DFT results

compound & space group & system & theory & remark & result & expt. \\
\hline
Ca-Pt-Ga-Sn compound Ca$_2$Pt$_2$GaSn$_3$ & Cm, no. 8 & at 0.5 GPa & DFT (r2SCAN) & - & N(E) within ~0.2 eV of E$_F$ 0.296 states/eV per atom & - \\
vanadium titanium rhenium sulfide (V$_2$TiReS$_8$) & Pmm2, no. 25 & Pmm2 order with 0% unlike pairs & BEEF-vdW & - & N(E) within ~0.4 eV of E$_F$ 0.352 states/eV per atom; spin polarization ratio near the Fermi energy -26.10 %; maximum site-projected spin moment 0.883 Bohr magnetons & - \\
AsBInSb & P4/mmm, no. 123 & - & PET-MAD-S 1.6 (machine-learned potential) & - & K$_0$ 75 GPa & - \\
CuO$_7$S$_2$ & P-1, no. 2 & - & DFT-PBEsol & - & V/N 13.7 Å³ per atom & - \\
rhodium zinc antimonide (Rh$_3$Zn$_2$Sb) & P-3m1, no. 164 & - & DFT (r2SCAN) & - & V/N 14.5 Å³ per atom & - \\
sodium calcium lutetium fluoride (NaCaLuF$_6$) & P3, no. 143 & - & DFT (r2SCAN) & - & E$_{form}$ -4.08 eV per atom & - \\
Ti-Mo-Al compound Ti$_3$MoAl$_2$ & P4/mmm, no. 123 & at 8 GPa & TM & - & V/N 15.1 Å³ per atom & - \\
Ba4PBiO & I4mm & - & DFT (r2SCAN) & - & E$_{form}$ -1.71 eV per atom & - \\
C14 TiCr2 & P63/mmc & -3% biaxial strain in the (0001) plane & MS1 & - & V/N 12.7 Å³ per atom & unstrained TiCr2 (P63/mmc): volume = 14.05 Å³/atom (diffraction) \\
GaHgSbTe & R3m, no. 160 & - & hybrid DFT (HSE06) & - & V/N 31.8 Å³ per atom & - \\
carborundum (SiC) & P3m1, no. 156 & +2% uniaxial strain along [1-100] & hybrid DFT (HSE06) & - & unit-cell edge length a 3.115 Å; unit-cell parameter c 12.54 Å; density 3.197 g cm⁻³; mean nearest-neighbour distance 1.887 Å; minimum distance from C to its nearest neighbors 1.886 Å; maximum first-shell C–neighbour separation r$_{max}$ 1.904 Å & unstrained SiC (hexagonal, P63mc): density = 3.16 g/cm³ \\
Co-Pd compound Co$_3$Pd & P-6m2, no. 187 & - & BEEF-vdW & - & net magnetic moment μ 1.39 μB/atom & - \\
Ta-Zr-W compound TaZr$_4$W$_5$ & P4/mmm, no. 123 & - & PET-MAD-S 1.6 (machine-learned potential) & without LO-TO splitting & highest phonon wavenumber at q = 0 (without LO–TO splitting) 193 cm^-1 & - \\
Cs2LiRhF6 & P-3m1 & -1% uniaxial strain along [11-20] & DD-r²SCANH & - & theoretical lowest direct band-gap energy E$_{dir}$ 7.814 eV & - \\
barium calcium ruthenium selenide (Ba$_3$CaRu$_2$Se$_9$) & P-3m1, no. 164 & - & OFR2 & - & V/N 26.2 Å³ per atom & - \\
palladium germanide (Pd$_7$Ge) & Fm-3m, no. 225 & +1.2% biaxial strain in the (001) plane & DFT (r2SCAN) & - & density 11.35 g cm⁻³; mean nearest-neighbour distance 2.751 Å; minimum distance from Ge to its nearest neighbors 2.751 Å; maximum first-shell Ge–neighbour separation r$_{max}$ 2.794 Å; out-of-plane strain normal to (001) -1.940 % & - \\